{"formula": "rock-salt RbI", "sg": "Fm-3m", "experiment": "bulk modulus = 10.6 GPa (rocksalt, 293 K)", "xc": "LDA", "bulk modulus [GPa]": 15}
{"formula": "CTiW", "sg": "P3m1", "xc": "r²SCAN", "bulk modulus [GPa]": 257}
{"formula": "cubic zirconium(IV) carbide", "case": "at 12 GPa", "experiment": "ZrC (Fm-3m) at ambient pressure: bulk modulus = 206 GPa (298 K)", "xc": "PBEsol", "bulk modulus [GPa]": 283}
{"formula": "common salt", "experiment": "bulk modulus = 24.3 GPa", "xc": "PBE", "bulk modulus [GPa]": 24}
{"formula": "rocksalt lanthanum monoarsenide", "sg": "Fm-3m", "experiment": "bulk modulus = 92 GPa", "xc": "r²SCAN", "bulk modulus [GPa]": 70}
{"formula": "Al3AsP2", "sg": "P3m1", "xc": "GFN1-xTB (tight binding)", "bulk modulus [GPa]": 69}
{"formula": "2H-zinc monosulfide", "case": "(0001)-plane biaxial strain: -3%", "experiment": "unstrained ZnS (P63mc): bulk modulus = 80 GPa (energy-dispersive x-ray diffraction in a diamond anvil cell)", "xc": "PBEsol", "bulk modulus [GPa]": 93}
{"formula": "Ag2AuSb", "sg": "P-3m1", "xc": "PET-MAD-S 1.6 (machine-learned potential)", "bulk modulus [GPa]": 85}
{"formula": "ordered ZnTe0.5Se0.5", "sg": "P-4m2", "xc": "PET-OMAD-S (machine-learned potential)", "bulk modulus [GPa]": 55}
{"formula": "RuPtAgAl", "sg": "F-43m", "xc": "PBEsol", "bulk modulus [GPa]": 206}
{"formula": "HfNbCN", "sg": "P3m1", "xc": "PBEsol", "bulk modulus [GPa]": 290}
{"formula": "zinc monoselenide", "case": "(001)-plane biaxial strain: -0.8%", "experiment": "unstrained ZnSe (F-43m): bulk modulus = 64 GPa", "xc": "PBEsol", "bulk modulus [GPa]": 68}
{"formula": "Al2CoCu", "sg": "Fm-3m", "xc": "PET-OMat-S (machine-learned potential)", "bulk modulus [GPa]": 145}
{"formula": "rocksalt barium monoselenide", "case": "at 6 GPa", "experiment": "BaSe (Fm-3m): bulk modulus = 43 GPa (high-pressure x-ray diffraction)", "xc": "PBEsol", "bulk modulus [GPa]": 66}
{"formula": "Ge2SiC", "sg": "P-4m2", "case": "+1.5% biaxial strain in the (001) plane", "xc": "PBEsol", "bulk modulus [GPa]": 102}
{"formula": "γ-copper monobromide", "experiment": "bulk modulus = 36.6 GPa (powder, high-pressure neutron diffraction)", "xc": "PET-OMAD-S (machine-learned potential)", "bulk modulus [GPa]": 54}
{"formula": "tetragonal germanium(IV) oxide", "experiment": "bulk modulus = 258.85 GPa (rutile, 293 K, adiabatic, Hill average of single-crystal constants, ultrasonic pulse)", "xc": "PBEsol", "bulk modulus [GPa]": 229}
{"formula": "Al2As2InP", "sg": "I-4m2", "xc": "PBEsol", "bulk modulus [GPa]": 71}
{"formula": "Al2InN4Sc", "sg": "I-4", "xc": "PBEsol", "bulk modulus [GPa]": 169}
{"formula": "MoTa", "sg": "Pm-3m", "xc": "PBE", "bulk modulus [GPa]": 230}
{"formula": "Mo2Ti", "sg": "I4/mmm", "xc": "PBEsol", "bulk modulus [GPa]": 210}
{"formula": "InAlO3", "sg": "R3m", "xc": "PBEsol", "bulk modulus [GPa]": 197}
{"formula": "Heusler Cu2InSc", "xc": "PBEsol", "bulk modulus [GPa]": 111}
{"formula": "sodium lanthanum oxide", "sg": "R-3m", "xc": "PET-OMAD-S (machine-learned potential)", "bulk modulus [GPa]": 185}
{"formula": "AuInPdSb", "sg": "P3m1", "xc": "PET-OMAD-S (machine-learned potential)", "bulk modulus [GPa]": 98}
{"formula": "AgCuTi2", "sg": "P4/mmm", "xc": "PET-OMAD-S (machine-learned potential)", "bulk modulus [GPa]": 121}
{"formula": "CRuZr2", "sg": "P63/mmc", "xc": "PBEsol", "bulk modulus [GPa]": 189}
{"formula": "NbP", "sg": "I41md", "case": "at 3 GPa", "experiment": "NbP (I41md) at ambient pressure: bulk modulus = 207 GPa (synchrotron XRD in a diamond anvil cell)", "xc": "PBEsol", "bulk modulus [GPa]": 216}
{"formula": "As3Li4PZn4", "sg": "P-43m", "xc": "PBEsol", "bulk modulus [GPa]": 63}
{"formula": "Al2BeRh3", "sg": "P-3m1", "xc": "PBEsol", "bulk modulus [GPa]": 216}
{"formula": "Au2Lu", "sg": "I4/mmm", "case": "constrained to the ScAu2 lattice", "xc": "PBEsol", "bulk modulus [GPa]": 185}
{"formula": "B1 silver monochloride", "case": "at 2 GPa", "experiment": "AgCl (Fm-3m) at ambient pressure: bulk modulus = 44.1 GPa", "xc": "PET-OMAD-S (machine-learned potential)", "bulk modulus [GPa]": 64}